With DFT-PBEsol, we obtain for the (11-20) facet of Cd3MgSSe3 (space group R3m) (6.4 Å film) a calculated min. direct gap of 1.789 eV.

With HSE06@PBE, we obtain for the (100) facet of Zn6SeTe5 (space group C2) (6.4 Å film) a calculated min. direct gap of 2.314 eV.

With DFT (LDA), we obtain for ordered Ge0.5Si0.5O2 (space group P21/c) a calculated min. direct gap of 2.625 eV.

Calculations on the (10-10) surface of MgCdSe2 (space group P63mc) (11.2 Å film) with RPBE yield a calculated min. direct gap of 1.390 eV.

With DFT-HSE06, we obtain for a nanosheet of boron nitride (space group Fmm2) (4 layers) a calculated min. direct gap of 5.432 eV. In experiments on BN (hexagonal layered, P63/mmc), the smallest direct gap is 6.36 eV (film, 300 K, photocurrent excitation spectroscopy).

With HSE06@PBE, we obtain for the (100) facet of strontium diiodide (space group Pnma) (18.9 Å film) a calculated min. direct gap of 4.749 eV.

With DFT-HSE06, we obtain for the (11-20) facet of ordered Cd0.5Hg0.5Te (space group P3m1) (6.9 Å film) a calculated min. direct gap of 2.093 eV.

With HSE06@PBE, we obtain for a nanosheet of orthorhombic stannous selenide (space group Pnma) (1 layer) a calculated min. direct gap of 1.300 eV. When bulk SnSe (orthorhombic, Pnma) is measured, the smallest direct gap is 1.2 eV (300 K).

With DFT (LDA), we obtain for the (11-20) surface of MgZnO2 (space group P3m1) (9.8 Å film) a calculated min. direct gap of 1.970 eV. Measurements on MgZnO2 (alloy, P63mc) find a band gap of 4.5 eV (film).

With DFT-r2SCAN, we obtain for the (110) facet of InSc3YN5 (space group I4mm) (9.2 Å film) a calculated min. direct gap of 1.095 eV.

Calculations on the (11-20) surface of Al4P2AsSb (space group R3m) (10.1 Å film) with DFT-HSE06 yield a calculated min. direct gap of 1.469 eV.

Calculations on the (100) surface of InGa4As5 (space group Imm2) (4.1 Å film) with WC yield a calculated min. direct gap of 1.696 eV. In experiments on Ga0.8In0.2As (alloy, F-43m), the band gap is 1.13 eV (film, 300 K, direct; epitaxial single crystal on (100) GaAs, n = 1e17-1e18 cm-3, electroreflectance).